Calculated properties

Bi2S3, sheet by DFT-PBEsol -> electron affinity χ 5.4 eV
MnZnPI in No. 156 by PET-OMat-S (machine-learned potential) (remark: not the ground state) -> lowest zone-center optical phonon frequency (negative if imaginary) 32.90 1/cm
Ba₂SeS in No. 123, +3.6% biaxial strain in the (001) plane, other dimensions held by DFT-PBEsol -> ⟨dNN⟩ 3.231 angstrom, minimum first-shell coordination distance d_min of S 3.231 angstrom, longest S bond length in the first coordination shell 3.347 angstrom
Zr₃SiO₈ in No. 166 by DFT-PBEsol -> heat of formation -3.1 eV per atom
IrPdNi2Si4 in Pm by PET-OMat-S (machine-learned potential) -> volume 14 A^3/atom
Fe5Ni in Cmmm, at 7.5 GPa by LDA (VWN) -> electronic density of states near the Fermi level (within about 0.2 eV) 1.302 states/eV per atom, spin polarization near the Fermi level -16.98 %, maximum atom-resolved spin moment 2.373 μB
GaSe in No. 225 by DFT (r2SCAN) (remark: doubtful: it includes the strain energy of another functional's geometry) -> heat of formation -0.4 eV per atom; vs experimental value: GaSe (phase not stated): formation enthalpy = -161.2 kJ/mol
NaCl-type SrO by DFT-PBEsol -> theoretical smallest valence-to-conduction band gap at the same k-point 3.298 eV; vs experimental value: smallest direct gap = 5.79 eV (NaCl structure, 2 K, at X)
HgMg₂SeTe₂ in No. 119, on the lattice of HgCd2SeTe2 by PET-OMAD-S (machine-learned potential) -> C44 16.05 GPa, ν_VRH 0.352, longitudinal wave speed cL in a polycrystal 3.150 km/s, speed of sound (shear waves, polycrystal) 1.504 km/s, ΘD (elastic) 158.2 K
CrO in P42/mmc by PBEsol0 -> theoretical bandgap energy 3.9 eV
L12 PdCo₃ by WC (remark: doubtful: it includes the strain energy of another functional's geometry) -> heat of formation 0.1 eV per atom
Al₂AsSb in No. 160 by PET-MAD-S 1.6 (machine-learned potential) -> lowest zone-center optical phonon frequency (negative if imaginary) 62.05 1/cm
CdZnSnGeO6 in R3 by DFT-PBE -> hole effective mass (harmonic mean over directions) 2.463 m_0
skutterudite-type NiSb₃, -1.5% biaxial strain in the (110) plane by DFT-PBE -> electronic density of states near the Fermi level (within about 0.4 eV) 0.518 states/eV per atom, strain energy per atom 4.426 meV atom⁻¹, mean in-plane normal stress in the tension-positive convention -1.926 GPa
TiSnSe₄, ultrathin sheet, on the lattice of HfSnSe4 by vdW-DF2 (remark: doubtful) -> electronic density of states near the Fermi level (within about 0.2 eV) 0.276 states/eV per atom
Ba₃HfTi₂O₉ in No. 8 by DFT-PBE (remark: doubtful: it includes the strain energy of another functional's geometry) -> heat of formation -3.2 eV per atom
Pt₂GeSi in No. 14 by WC -> theoretical bandgap energy 0.0 eV
ScNbO₄ in No. 115 by TPSS -> hole effective mass (harmonic mean over directions) 1.256 m_0
AlGaN₂ in No. 123 by PBE+D3 -> volume 9 A^3/atom
FeI2 in P-3m1, +1% uniaxial strain along [11-20] by rev-vdW-DF2 -> electronic density of states near the Fermi level (within about 0.4 eV) 1.056 states/eV per atom, maximum atom-resolved spin moment 3.341 μB, strain energy per atom 0.528 meV atom⁻¹, uniaxial stress (tension positive) 0.489 GPa; vs experimental value: unstrained FeI2 (P-3m1): ordered moment = 3.7 μB (for Fe)
InAlSb₂ in No. 160, -1% uniaxial strain along [0001] by DFT-PBEsol (remark: doubtful: the gap is so narrow that the bands may be inverted) -> CBM effective mass 0.02 m_0
InScO3 in R3m by DFT (r2SCAN) -> volume 13 A^3/atom
TiVO₄ in No. 65, -3% uniaxial strain along [010] by DFT-PBE -> cell parameter a 6.493 angstrom, b-axis length 6.380 angstrom, cell parameter along the c axis 2.945 angstrom, density 4.432 g/cm3, ⟨dNN⟩ 1.937 angstrom, minimum first-shell coordination distance d_min of Ti 1.960 angstrom
Ge₃Si₇ in No. 8, +2.4% uniaxial strain along [100] by Tersoff (force field) -> strain energy per atom 5.634 meV atom⁻¹, uniaxial stress (tension positive) 3.608 GPa
LaCo₉Ge₄ in No. 140 by DFT-PBE -> heat of formation -0.3 eV per atom
high quartz (SiO₂), +1% uniaxial strain along [11-20] by DFT-PBEsol -> strain energy per atom 0.499 meV atom⁻¹, uniaxial stress (tension positive) 1.259 GPa
NbVO5 in Cm, -3.6% biaxial strain in the (001) plane by DFT (r2SCAN) (remark: doubtful) -> hole effective mass (harmonic mean over directions) 1.906 m_0, strain energy per atom 32.41 meV atom⁻¹
HoFeIr2C2 in P-62m by DFT-PBE -> heat of formation 0.2 eV per atom
WMoS₂Te₂ in No. 187 by rVV10 -> lowest zone-center optical phonon frequency (negative if imaginary) 24.27 1/cm
HfZrO₄ in No. 115, +1.6% uniaxial strain along [110], other dimensions held by GW (G0W0 from PBE) -> theoretical smallest valence-to-conduction band gap at the same k-point 5.826 eV
Na₂PdC₂ in No. 164 by DFT (r2SCAN) -> theoretical smallest valence-to-conduction band gap at the same k-point 1.089 eV; vs experimental value: smallest direct gap = 2.09 eV (powder, diffuse reflectance)
YAlN₂ in No. 166 by DFT-PBE -> hole effective mass (harmonic mean over directions) 0.445 m_0, G_Hill 87.72 GPa, E_VRH 227.4 GPa, C11 329.2 GPa, C12 133.8 GPa